First-principles data

| Formula | Space group | Case | experiment | Theory | Remark | Average volume per atom [Å^3/atom] |
|---|---|---|---|---|---|---|
| ordered Sn$_{0.75}$Ge$_{0.25}$S$_2$ | #10 | - | - | PBE+D3 | - | 22.5 |
| SnP | I4mm | - | - | WC | - | 21.9 |
| scandium strontium vanadium oxide (ScSr$_2$VO$_6$) | #123 | - | - | PBEsol+U | - | 12.4 |
| Lu2CoC4 | Ibam | - | - | PBE | - | 12.2 |
| Al$_4$P$_2$AsSb | #111 | -1.2% [110] uniaxial strain | - | MACE-MPA-0 (machine-learned potential) | - | 23.1 |
| cobalt hafnium tantalum germanide (Co$_4$HfTaGe$_4$) | #65 | - | - | PBEsol | - | 13.7 |
| In$_2$AlP$_2$Bi | #156 | - | - | PET-OMAD-S (machine-learned potential) | - | 26.9 |
| In2AlAsSb2 | Pm | - | - | PBE | - | 31.9 |
| ordered MgSe$_{0.4}$Te$_{0.6}$ | #12 | - | - | PBE | - | 24.4 |
| Mn3Sn | P63/mmc | +0.8% biaxial strain in the (0001) plane | - | PBEsol | - | 13.4 |
| hexagonal lanthanum oxide | - | +3% [11$\bar{2}$0] uniaxial strain | unstrained La2O3 (Ia-3): volume 18.62 Å³/atom (diffraction) | PBEsol | - | 16.0 |
| LiNbO3-type TiFeO$_3$ | - | - | TiFeO3 (R-3): volume 10.53 Å³/atom (diffraction) | PBE | not the ground state | 10.5 |